Computed values

[GGA-PBEsol] Mg2C in Fm-3m, +2.25% biaxial strain in the (110) plane (remark: doubtful): mean clamped-ion dielectric constant = 9.197, directionally averaged long-wavelength refractive index = 3.033
[r²SCAN+D4] Ba2SrCaC4O12 in Pm: mean clamped-ion dielectric constant = 2.686, directionally averaged long-wavelength refractive index = 1.639
[GGA-PBEsol] strontium metaniobate in C2/m: mean clamped-ion dielectric constant = 4.170, directionally averaged long-wavelength refractive index = 2.042
[GGA-PBEsol] CdPb3S3Se in R3m (remark: doubtful): mean clamped-ion dielectric constant = 7.809, directionally averaged long-wavelength refractive index = 2.795
[GGA-PBEsol] MgCdZn2Se4 in P3m1 (remark: doubtful): mean clamped-ion dielectric constant = 6.742, κ_l,avg (300 K) = 5.815 W/(m·K), lattice contribution to the thermal conductivity normal to the c axis at 300 K = 6.562 W/(m·K), lattice thermal conductivity κ_L along c at 300 K = 4.320 W/(m·K), average κ_L at 300 K (isotopically pure) = 6.000 W/(m·K), directionally averaged long-wavelength refractive index = 2.596
[SOGGA] Be2Si2As3P in C2 (remark: doubtful): mean clamped-ion dielectric constant = 10.79, directionally averaged long-wavelength refractive index = 3.284
[GGA-PBEsol] RbClF6 in R-3m, in the RbBrF6 lattice: mean clamped-ion dielectric constant = 2.311, directionally averaged long-wavelength refractive index = 1.520, birefringence Δn (n_e − n_o) = 0.032
[N12] Be2Si2P3Bi in C2 (remark: doubtful): mean clamped-ion dielectric constant = 11.86, directionally averaged long-wavelength refractive index = 3.443
[GGA-PBEsol] indium(III) oxide in R-3, applied [11-20]–[1-100] shear of +0.75% (remark: doubtful): mean clamped-ion dielectric constant = 4.838, directionally averaged long-wavelength refractive index = 2.199 [measured: unstrained In2O3 (Ia-3): electronic permittivity = 4.5, refractive index = 1.95 (at 1250 nm)]
[r2SCAN meta-GGA] CaSc2Se4 in I422: mean clamped-ion dielectric constant = 6.272, directionally averaged long-wavelength refractive index = 2.505
[GGA-PBEsol] CsPbSe3 in P-1 (remark: doubtful): mean clamped-ion dielectric constant = 10.62, directionally averaged long-wavelength refractive index = 3.259
[HLE16] Al5As3Se3 in Pmm2: mean clamped-ion dielectric constant = 6.100, directionally averaged long-wavelength refractive index = 2.470
[GGA-PBEsol] KNaTa2O6 in Fm-3m: mean clamped-ion dielectric constant = 5.396, directionally averaged long-wavelength refractive index = 2.323, birefringence Δn (n_e − n_o) = 0.000
[GGA-PBEsol] wurtz-stannite Ag2CdSiS4, (010) biaxial strain, ε = +1.2% (remark: doubtful): mean clamped-ion dielectric constant = 6.846, directionally averaged long-wavelength refractive index = 2.616
[GGA-PBEsol] MgHgS2 in P-4m2 (remark: doubtful): mean clamped-ion dielectric constant = 6.443, κ_l,avg (300 K) = 2.972 W/(m·K), lattice contribution to the thermal conductivity normal to the c axis at 300 K = 3.523 W/(m·K), lattice thermal conductivity κ_L along c at 300 K = 1.872 W/(m·K), average κ_L at 300 K (isotopically pure) = 3.010 W/(m·K), directionally averaged long-wavelength refractive index = 2.538
[GGA-PBEsol] zinc orthostannate in I-42m (remark: doubtful): mean clamped-ion dielectric constant = 4.609, directionally averaged long-wavelength refractive index = 2.147 [measured: Zn2SnO4 (Fd-3m): electronic permittivity = 4.13 (film, optical reflectance), refractive index = 2]